Compound & Space group & Case & Functional & Remark & Result & experiment \\
\hline
tetragonal ordered Sn$_{0.5}$Ge$_{0.5}$ & I$\bar{4}$m2 & - & r2SCAN & - & energy of formation 0.3 eV per atom & - \\
rhombohedral Zn$_4$PbTe$_5$ & R3m & - & PBEsol & - & density 5.974 g/cm³; mean distance to the nearest neighbour 2.672 Å; lattice constant a 4.321 Å; lattice constant c 57.07 Å; mean distance from the Te site to its first shell of neighbours 2.638 Å & - \\
tetragonal ordered Mg$_{0.5}$Cd$_{0.5}$SnO$_2$ & P4mm & - & PBE & - & hole mass (harmonic mean over directions) 1.430 m_e & - \\
cubic LaAlO3 & Pm-3m & +2% biaxial strain in the (001) plane & PET-OMat-S (machine-learned potential) & - & energy relative to the unstrained cell 9.063 meV/atom; mean in-plane stress, positive in tension 6.358 GPa & - \\
cubic TaAgO$_3$ & Pm$\bar{3}$m & same cell size and shape as KTaO$_3$ & PET-MAD-S 1.6 (machine-learned potential) & - & lowest optical phonon at the zone centre (negative if imaginary) -97.97 cm⁻¹ & - \\
orthorhombic ordered SrHf$_{0.5}$Zr$_{0.5}$O$_3$ & Amm2 & - & PBE & - & longest distance from Zr to its first shell of neighbours 2.121 Å & - \\
TiN & - & - & PBEsol & - & elastic constant C44 171.4 GPa; Poisson's ratio (Hill average) 0.227; longitudinal speed of sound in a polycrystal 10.18 km/s; transverse speed of sound in a polycrystal 6.051 km/s; elastic Debye temperature 946.0 K & C44 163 GPa (cubic), Poisson's ratio 0.22, longitudinal speed of sound 9.4 km/s (Brillouin scattering), transverse speed of sound 5.72 km/s (Brillouin scattering), Debye temperature 636 K (B1, calorimetric, computed per mole of metal atoms, not per mole of all atoms, low-temperature specific heat) \\
GeSb$_2$SeTe$_3$ & - & two-dimensional structure, -0.5% uniaxial strain along the shortest lattice vector & PBEsol & doubtful: the gap is so narrow that the bands may be inverted & mean electron mass 0.10 electron masses & - \\
trigonal PbHgSb$_2$Te$_5$ & P3m1 & - & LDA & - & volume 30 Å³ per atom & - \\
Ge7Si5 & P3m1 & - & SevenNet-l3i5 (machine-learned potential) & - & volume 22 Å³ per atom & - \\
tetragonal InNiCo$_2$ & I4/mmm & - & PET-OMat-S (machine-learned potential) & - & elastic constant C44 66.39 GPa; Poisson's ratio (Hill average) 0.361; longitudinal speed of sound in a polycrystal 4.782 km/s; transverse speed of sound in a polycrystal 2.228 km/s; elastic Debye temperature 316.7 K & - \\
tetragonal RuZrSr$_2$O$_6$ & P4/mmm & - & SevenNet-0 (machine-learned potential) & - & lowest optical phonon at the zone centre (negative if imaginary) -78.94 cm⁻¹ & - \\